First-principles data

We ran PET-MAD-S 1.6 (machine-learned potential) on AgPN2 [I-42d, no. 122] and found that its lowest zone-center optical phonon frequency (negative if imaginary) is 85.37 1/cm. We ran GGA-PBEsol on CaNiBN [P4/nmm, no. 129] and found that its mean atomic volume is 11.4 A^3/atom. When fcc lead is calculated with EAM (force field), the mean atomic volume is 30.3 A^3/atom. Experiment gives it a volume of 30.33 Å³/atom (diffraction). When LiGa3 [Pm-3m, no. 221] is calculated with PET-OMAD-S (machine-learned potential), the polycrystalline longitudinal elastic wave velocity vl is 3.924 km s⁻¹, the transverse wave speed cT in a polycrystalline solid is 1.709 km s⁻¹ and the Debye temperature ΘD from the average sound velocity is 228.7 K. When TiWAlC [P6_3mc, no. 186] is calculated with GGA-PBEsol, the D_calc is 8.546 g/cm³, the mean nearest-neighbor separation is 2.262 Å, the lattice constant a is 2.994 Å, the c-axis lattice parameter is 13.55 Å and the avg. NN distance at the Ti site (3 neighbors) is 2.076 Å. When zinc silicon nitride [P3m1, no. 156] (-2% biaxial strain in the (0001) plane) is calculated with PBEsol+U, the hole effective mass (harmonic mean over directions) is 0.731 mₑ, the E(ε) − E(0) is 12.02 meV atom⁻¹ and the average in-plane stress (tensile positive) is -9.268 GPa. We ran MEAM (force field) on hcp lithium metal and found that its bulk modulus is 14 GPa. Measurements on Li (phase not stated) find a bulk modulus of 12 GPa (single crystal, 195 K, single-crystal elastic constants). When cubic boron arsenide [F-43m, no. 216] (+3% biaxial strain in the (001) plane) is calculated with PBE+D4, the hole effective mass (harmonic mean over directions) is 0.213 mₑ, the E(ε) − E(0) is 22.17 meV atom⁻¹ and the average in-plane stress (tensile positive) is 8.381 GPa. We ran GGA-PBEsol on CsHgBr3 [Pm-3m, no. 221] and found that its Voigt–Reuss–Hill shear modulus is 9.76 GPa, its Hill-averaged Young's modulus is 26.32 GPa, its C11 is 46.71 GPa, its C12 is 20.23 GPa, its C44 is 7.94 GPa and its VRH Poisson's ratio is 0.349. We ran PET-OMat-S (machine-learned potential) on Ta3HfC4 [P4/mmm] and found that its C44 is 153.9 GPa, its VRH Poisson's ratio is 0.235, its polycrystalline longitudinal elastic wave velocity vl is 6.235 km s⁻¹, its transverse wave speed cT in a polycrystalline solid is 3.671 km s⁻¹ and its Debye temperature ΘD from the average sound velocity is 536.5 K. We ran GGA-PBEsol on Tl2Bi2TeSe3 [Cm, no. 8] and found that its formation energy is -0.38 eV per atom. When TaW2 [I4/mmm, no. 139] is calculated with PET-OMAD-S (machine-learned potential) (remark: without LO-TO splitting), the highest optical phonon frequency at Γ is 197 1/cm. We ran GGA-PBEsol on BaNi2P2 [I4/mmm, no. 139] and found that its D_calc is 5.956 g/cm³, its mean nearest-neighbor separation is 2.439 Å, its lattice constant a is 3.860 Å, its c-axis lattice parameter is 11.85 Å and its avg. NN distance at the Ba site (16 neighbors) is 3.419 Å. Measurements on it find a = 3.947, c = 11.82 Å. When RbLi3I4 [Pm-3m] is calculated with HSE06@PBE, the computed band gap Eg is 4.29 eV. We ran r²SCAN on α-tantalum hemicarbide [P-3m1, no. 164] and found that its ρλ along the c-axis is 19.72 10⁻¹⁶ Ω m². When NiAs-type PtSn (at 6 GPa) is calculated with optB88-vdW, the lowest zone-center optical phonon frequency (negative if imaginary) is 76.34 1/cm.